Computed values

| compound | symmetry | case | measured | method | result |
|---|---|---|---|---|---|
| Ag1 In3 P2 Te2 | P-4m2 | - | - | HSE06 with spin-orbit coupling where it matters, averaged at 300 K, over all directions | average effective mass of holes with the HSE06 hybrid functional 0.33 m₀ |
| H17 Mn4 O23 P9(001) surface | P1 | - | - | r2SCAN+U+rVV10 | specific surface energy 0.06 J m⁻² |
| Al10 B12 Ba8 O41 | P-1 | - | - | r2SCAN | mean atomic volume 13.1 Å^3/atom |
| intermetallic MnFe3Al4 | P4/mmm | - | - | r2SCAN | B_0 130 GPa |
| TiNb15Co16Ge12Si4 | I-43m | - | - | revTPSS | magnetic moment per atom 0.00 μB/atom |
| Al3 F14 H4 K6 Na3 | Immm | - | - | r2SCAN | mean atomic volume 13.2 Å^3/atom |
| SbOCl | Pnma | - | - | r2SCAN+D4 | magnetic moment per atom 0.00 μB/atom |
| Ag2 Ga3 Mg1 Na1 S8 Zn1 | P2 | - | - | r2SCAN | magnetic moment per atom 0.00 μB/atom |
| La3 N11 Si6 | P4bm | - | - | DD-RSH-CAM | calculated E_g (DD-RSH-CAM) 4.89 eV |
| Co3 Ge6 Ni1 Te6(0001) surface | R-3 | - | - | r2SCAN | workfunction 4.71 eV |
| silver tungsten sulfide Ag2W5S12 | P2 | - | - | r2SCAN+rVV10 | modulus of rigidity 19 GPa; E-modulus 49 GPa |
| K5 Se2 Te1 | I4/m | - | - | a learned potential, on slabs that it relaxed and DFT didn't | Wulff-averaged surface energy from slabs optimized by a machine learning interatomic potential without DFT relaxation 0.27 J m⁻²; area fraction of the dominant facet family in the Wulff shape (MLIP-relaxed slabs, no DFT relaxation) 49 %; equilibrium morphology flatness from MLFF-optimised slabs without DFT re-optimisation 1.19; equilibrium morphology elongation (slabs optimised with an ML potential, not with DFT) 1; Wulff particle sphericity Ψ (surface slabs relaxed by a machine-learning force field, not DFT) 0.90 |
| iron vanadium tungsten selenide FeVW4Se12 | Pm | - | - | r2SCAN | magnetic moment per atom 0.00 μB/atom |
| tantalum cadmium carbide Ta2CdC | R-3m | - | - | r2SCAN | density 13.07 g/cm^3; cohesive energy 6.59 eV per atom; total density of states (TDOS) at E_F 0.419 per eV per atom |
| strontium gallium germanide Sr5Ga2Ge | I4/mcm | (102) surface plane | - | r2SCAN | workfunction 2.74 eV |
| FeSiO3 (ferrous metasilicate) | P21/c | - | FeSiO3 (Pbca): volume = 10.94 Å³/atom (297 K, diffraction) | r2SCAN | mean atomic volume 10.9 Å^3/atom |
| B2 K3 Na3 O6 | R-3c | - | - | r2SCAN0 | heat of formation -2.08 eV per atom |
| intermetallic Ca2Sc8Pt9 | I4/mmm | - | - | r2SCAN | B_0 103 GPa |
| yttrium copper sulfide YCu3S3 | R-3 | - | - | r2SCAN | B_0 84 GPa |
| Nb1 S2 Se2 | C2/m | - | - | HSE06 | calculated electronic band gap 1.38 eV |
| Si12C11 | C222 | - | - | HSE06 | calculated electronic band gap 1.59 eV |
| TiO2 (titanium dioxide) | P21/c | - | TiO2 (anatase, I41/amd): band gap = 3.2 eV (bulk value) | r2SCAN | calculated electronic band gap 2.74 eV |
| barium tantalum oxide Ba3Ta3O10 | Cmcm | - | - | r2SCAN | heat of formation -3.26 eV per atom |
| Ga1 Ge2 Na1 Se6 | Cc | - | - | r2SCAN+rVV10 | modulus of rigidity 13 GPa; E-modulus 33 GPa |